Calculations on SrLuCuS3 (#63) with PET-OMAD-S (machine-learned potential) yield a lowest optical phonon at the zone centre (negative if imaginary) of 48.99 cm⁻¹.

With PBEsol, we obtain for Ag3NbSeTe3 (#160) a shear modulus (Hill average) of 19.39 GPa, a Young's modulus (Hill average) of 52.09 GPa, an elastic constant C11 of 70.73 GPa, an elastic constant C12 of 30.64 GPa, an elastic constant C13 of 44.45 GPa and an elastic constant C33 of 163.0 GPa.

With PBEsol, we obtain for Ca3Cd2P4 (#12) (remark: without LO-TO splitting) a top optical phonon of 394 cm-1.

Calculations on C40 CrSi2 (+1.5% uniaxial strain along [11-20]) with GW (G0W0 from HSE06) yield a calculated smallest direct gap of 1.026 eV. Measurements on unstrained CrSi2 (P6222) find a smallest direct gap of 0.67 eV (optical absorption).

Calculations on RbScGeBr6 (#149) with r²SCAN yield a highest zone-centre vibration of the computed cell of 251.7 cm⁻¹.

With MS-PBEl, we obtain for Cd2HfO4 (C2/m) (+2.25% biaxial strain in the (001) plane) a volume of 14.8 Å³/atom.

With OFR2, we obtain for BaSr2FeO5 (#71) (remark: doubtful: it includes the strain energy of another functional's geometry) an energy of formation of -2.42 eV/atom.

Calculations on RbNaCdS2 (#119) with PBEsol yield an elastic constant C13 of 10.83 GPa, an elastic constant C33 of 35.16 GPa, an elastic constant C44 of 3.01 GPa and a Poisson's ratio (Hill average) of 0.327.

With r²SCAN, we obtain for Fe3SnAl2 (#123) (remark: doubtful: it relaxed to a cell whose proportions differ from the given one's by over 8%) a net moment of 1.11 μB/atom.

With r2SCAN+rVV10, we obtain for β-Sn (I41/amd) a volume of 27.2 Å³/atom. Measurements on it find a volume of 27.05 Å³/atom (diffraction).

With CAM-B3LYP, we obtain for Mg3CdO4 (P-6m2) a calculated band gap of 6.25 eV.

Calculations on CrC2 (#191) (on the lattice of CrB2) with OFR2 yield a density of states within about 0.2 eV of the Fermi level of 0.442 states/eV per atom, a mean Fermi velocity of 4.943 10⁵ m/s, a spin polarisation near the Fermi level of 20.16 % and a largest spin moment on one atom of 2.596 μB.

Calculations on ordered Cd0.25Zn0.75WSe4 (#3) with PBEsol (remark: without LO-TO splitting) yield a top optical phonon of 269 cm-1.

Calculations on zinc blende CdS (#216) (+1% uniaxial strain along [001]) with r²SCAN yield an energy relative to the unstrained cell of 0.215 meV/atom and a uniaxial stress, positive in tension of 0.274 GPa.

Calculations on NaGaSTe (#164) with HSE06+D3(BJ) yield a volume of 24.6 Å³/atom.

Calculations on Pt3CuAl2 (#156) (+3.6% biaxial strain in the (0001) plane) with r2SCAN+D3(BJ)-ATM yield a volume of 15.2 Å³/atom.

Calculations on WPt5 (#189) (+3% uniaxial strain along [1-100]) with SevenNet-0 (machine-learned potential) yield a lowest optical phonon at the zone centre (negative if imaginary) of 60.85 cm⁻¹.

With PBEsol, we obtain for TaWAl (#42) an energy of formation of -0.07 eV/atom.

Calculations on Ta2Si (#140) (+1.5% biaxial strain in the (001) plane) with HSE06 yield a lowest optical phonon at the zone centre (negative if imaginary) of 115.0 cm⁻¹.

Calculations on In2GaSb3 (#36) with HSE06 yield a calculated smallest direct gap of 0.314 eV.

Calculations on Ti3GeO8 (#115) with PBEsol yield a mean electronic relative permittivity of 2.929, a long-wavelength refractive index (mean over directions) of 1.712 and a birefringence (extraordinary less ordinary index) of -0.009.

Calculations on CdZn3Hg2S5Se (Cm) (+3.6% biaxial strain in the (001) plane) with r2SCANh+SOC yield a calculated band gap of 1.30 eV.

Calculations on ordered Sr0.5Ca1.5As (#71) with r²SCAN yield a volume of 28.7 Å³/atom.

Calculations on HfTi2SiC4 (P3m1) (+0.8% biaxial strain in the (0001) plane) with r2SCAN+D3(BJ)-ATM (remark: doubtful) yield a static permittivity of 22.7.

Calculations on CoSiO3 (#51) with r2SCAN+rVV10 yield a density of 4.090 g/cm³, a mean distance to the nearest neighbour of 1.693 Å, a lattice constant a of 8.827 Å, a lattice constant b of 2.855 Å, a lattice constant c of 4.351 Å and a mean distance from the Co site to its 4 nearest neighbours of 1.967 Å. When CoSiO3 (orthopyroxene, Pbca) is measured, the density is 4.222 g/cm³.

With MACE-MPA-0 (machine-learned potential), we obtain for Li2TeO3 (#150) an energy of formation of -1.62 eV/atom.

Calculations on Ba4PI4Br (#12) (-1.6% biaxial strain in the (100) plane) with r²SCAN yield a static permittivity of 8.2.

With HSE06, we obtain for CoPt2Ni (#10) (+2.4% biaxial strain in the (001) plane, other dimensions held) (remark: without LO-TO splitting) a top optical phonon of 219 cm-1.

Calculations on YPtNi (Imma) with LDA (remark: doubtful: it includes the strain energy of another functional's geometry) yield an energy of formation of -0.86 eV/atom.

Calculations on Ca2SeH2 (#164) with LDA yield an energy of formation of -1.23 eV/atom.

Calculations on CaB2SiO6 (#148) with r²SCAN yield an energy of formation of -2.90 eV/atom.

Calculations on ordered Mg0.4Zn0.6S0.2Se0.8 (#160) with PBEsol yield a lowest optical phonon at the zone centre (negative if imaginary) of 34.01 cm⁻¹.